Computed values

| compound | space group | experiment | functional | mean atomic volume [Å³/atom] |
|---|---|---|---|---|
| CsPF6 | R-3 | - | DFT (r2SCAN) | 16.1 |
| orthorhombic La-Y-Ni compound LaYNi₁₀ | Pmmm | - | DFT (r2SCAN) | 13.6 |
| tetragonal copper tin phosphide CuSnP₂ | I-42d | - | DFT (r2SCAN) | 21.1 |
| cubic tantalum rhodium aluminum carbide Ta₃RhAl₂C | Fd-3m | - | DFT (r2SCAN) | 14.2 |
| orthorhombic calcium platinum germanide CaPtGe | Pnma | volume = 19.59 Å³/atom (diffraction) | DFT (r2SCAN) | 19.6 |
| Rb3La2SmTe6 | C2/m | - | r2SCAN+rVV10 | 39.6 |
| orthorhombic francium aluminum bromide FrAlBr₄ | Pnma | - | r2SCAN+rVV10 | 37.4 |
| tetragonal La-Cu-Ga compound La₂Cu₃Ga₅ | P-4m2 | - | DFT (r2SCAN) | 18.8 |
| Ba2PaScAs4 | P2/m | - | r2SCAN+rVV10 | 28.6 |
| monoclinic Sc-Au-Zn compound ScAu₂Zn₂ | P2₁/m | - | DFT (r2SCAN) | 16.7 |
| Mg3Zn2Ga3 | Cmcm | - | DFT (r2SCAN) | 18.1 |
| monoclinic lithium samarium dysprosium telluride Li₃Sm₂DyTe₆ | C2/m | - | r2SCAN+rVV10 | 29.0 |
| cubic francium lithium europium iodide Fr₂LiEuI₆ | Fm-3m | - | r2SCAN+rVV10 | 43.1 |
| orthorhombic terbium ruthenium boride TbRuB₂ | Pnma | - | DFT (r2SCAN) | 12.5 |
| cubic cesium calcium indium bromide Cs₄Ca₃InBr₁₂ | Im-3m | - | r2SCAN+rVV10 | 36.4 |
| tetragonal SrPd₄SbAs₂ | P4/mmm | - | DFT (r2SCAN) | 19.7 |